First-principles data

crystal, symmetry, system, theory, remark, result, observed
Zr2NiP, P21/m, +2.4% biaxial strain in the (001) plane, GGA-PBE, -, cell length a 5.389 angstrom; cell length b 3.735 angstrom; lattice parameter c 7.367 angstrom; ρ 6.545 g/cc; mean nearest-neighbor separation 2.525 angstrom; minimum first-shell distance around Zr 2.677 angstrom, "Zr2NiP (P21/m): a = 5.264, b = 3.676, c = 7.293 Å (experimental cell quoted from ICSD 84826, on the paper's own axes)"
bcc metallic silver, -, -, PET-MAD-S 1.6 (machine-learned potential), -, volume per atom 17.6 Å3/atom, "Ag (Fm-3m): volume = 17.05 Å³/atom (293 K, diffraction)"
fcc cobalt metal, -, no spin, GGA-PBEsol, -, volume per atom 9.8 Å3/atom, Co (Fm-3m): volume = 11.13 Å³/atom (diffraction)
TiGeO4, "F-43m, no. 216", at 3 GPa, B3PW91, -, calculated band gap 6.45 eV, -
double perovskite cesium sodium lanthanum chloride, -, -, r²SCAN, -, calculated band gap 5.62 eV, -
dicopper selenide, "Pn-3m, no. 224", -, r²SCAN, -, calculated lowest direct band-gap energy E_dir 1.914 eV, "Cu2Se (fluorite, Fm-3m): band gap = 1.2 eV (300 K, direct, uncertain)"
CuSnP2, "I-42d, no. 122", -, GGA-PBE, -, electronic DOS in a window of about ±0.2 eV centered on the Fermi energy 0.527 states/eV per atom, -
LiCrF4, "I4_1/amd, no. 141", -, GGA-PBE, doubtful, calculated band gap 0.00 eV, -
LaYAu2Bi4, "P4mm, no. 99", -, revPBE, doubtful: it includes the strain energy of another functional's geometry, formation energy -0.52 eV/atom, -
ordered Cd0.5Zn0.5In2O4, "F-43m, no. 216", -, r²SCAN, doubtful, m_h* (harmonic average over directions) 2.813 m_0, -
ordered Mg0.5Zn0.5Se, "P3m1, no. 156", -, GW (G₀W₀@PBE), -, calculated lowest direct band-gap energy E_dir 2.699 eV, -
ordered Cd0.75Zn0.25Se, "P-43m, no. 215", -, GGA-PBEsol, -, cell length a 5.975 angstrom; ρ 5.593 g/cc; mean nearest-neighbor separation 2.525 angstrom, -
Y2TiAlO6, "P4/mmm, no. 123", -, SevenNet-l3i5 (machine-learned potential), -, volume per atom 11.0 Å3/atom, -
4H-carborundum, -, started as P63mc (form 2), DFT-LDA, doubtful: it includes the strain energy of another functional's geometry, total-energy difference E − E_P3m1 -0.35 meV/atom, -
ordered W0.25Mo0.75C, "P6_3/mmc, no. 194", +2.4% biaxial strain in the (0001) plane, DFT-LDA, -, electronic DOS in a window of about ±0.4 eV centered on the Fermi energy 0.371 states/eV per atom; total energy per atom referenced to zero strain 25.04 meV/atom; direction-averaged in-plane stress σ_ip (positive for tension) 15.73 GPa, -
scandium monoantimonide, "P6_3/mmc, no. 194", -, PET-OMat-S (machine-learned potential), -, bulk elastic modulus 52 GPa, "ScSb (Fm-3m): bulk modulus = 58 GPa (powder, synchrotron X-ray diffraction under pressure)"
ordered GaSe0.75S0.25, "P3m1, no. 156", -, r²SCAN+D3(BJ), -, volume per atom 23.7 Å3/atom, -
ordered CdSe0.5S0.25Te0.25, "Pmm2, no. 25", +1.5% uniaxial strain along [100], r²SCAN, -, cell length a 4.438 angstrom; cell length b 8.767 angstrom; lattice parameter c 6.073 angstrom; ρ 5.392 g/cc; mean nearest-neighbor separation 2.631 angstrom; minimum first-shell distance around Se 2.661 angstrom, -
SiGe, P3m1, -, SevenNet-l3i5 (machine-learned potential), -, Voigt–Reuss–Hill shear modulus 38.50 GPa; VRH Young's modulus 99.40 GPa; elastic stiffness coefficient c11 136.2 GPa; elastic stiffness coefficient c12 55.65 GPa; elastic stiffness coefficient c13 49.35 GPa; elastic stiffness coefficient c33 131.6 GPa, -
YSc4In2N7, "R3m, no. 160", -, GGA-PBEsol, -, volume per atom 12.0 Å3/atom, -
ordered Ga0.2Al0.8P, "Imm2, no. 44", -, GGA-PBEsol, -, volume per atom 20.4 Å3/atom, -
Ba3SrTa2O9, P-3m1, -4.5% biaxial strain in the (0001) plane, DFT-LDA, -, volume per atom 14.5 Å3/atom, unstrained Ba3SrTa2O9 (P63/mmc): volume = 16.34 Å³/atom (diffraction)
Hf2TiSiO8, "I-4m2, no. 119", +2.4% shear strain between [110] and [001], LAK, -, m_h* (harmonic average over directions) 4.554 m_0; total energy per atom referenced to zero strain 1.353 meV/atom; σ_shear 1.307 GPa, -
Ga2AlN2P, "P3m1, no. 156", -, PET-MAD-S 1.6 (machine-learned potential), without LO-TO splitting, highest-frequency Γ mode without LO–TO splitting 744 1/cm, -
Mg2Cd4Se3Te3, "P3m1, no. 156", at 1.5 GPa, GGA-PBEsol, -, volume change -3.139 %, -
B1 lead monotelluride, -, +0.8% biaxial strain in the (111) plane, DFT-LDA, without LO-TO splitting, highest-frequency Γ mode without LO–TO splitting 48 1/cm, "unstrained PbTe (rock salt, Fm-3m): highest zone-centre phonon = 18 cm⁻¹ (5 K, optical spectroscopy)"
TiTa3Nb2C3, Cm, +2% biaxial strain in the (001) plane, PET-OMat-S (machine-learned potential), -, volume per atom 14.3 Å3/atom, -
Ti3Cr3Al2C4, P-3m1, -, SevenNet-l3i5 (machine-learned potential), -, Voigt–Reuss–Hill shear modulus 76.90 GPa; VRH Young's modulus 202.7 GPa; elastic stiffness coefficient c11 305.0 GPa; elastic stiffness coefficient c12 139.5 GPa; elastic stiffness coefficient c13 128.2 GPa; elastic stiffness coefficient c33 269.4 GPa, -
RbKCl2, P4/mmm, -1.6% uniaxial strain along [001], GGA-PBE, -, lowest zone-centre optic mode frequency (negative when imaginary) 29.35 1/cm; mean high-frequency relative permittivity 2.587; zero-frequency electronic refractive index (directional average) 1.609; signed birefringence (n_ε − n_ω) -0.003, -
In2GaAl3N6, "Cm, no. 8", -3.6% biaxial strain in the (001) plane, PBE+D4, -, calculated band gap 1.48 eV, -
HgSiN2, R3m, -, rVV10, doubtful, electronic DOS in a window of about ±0.2 eV centered on the Fermi energy 0.082 states/eV per atom, -
NaCrN2, "I-42d, no. 122", -, GGA-PBE, -, net magnetic moment μ 0.24 Bohr magnetons per atom, -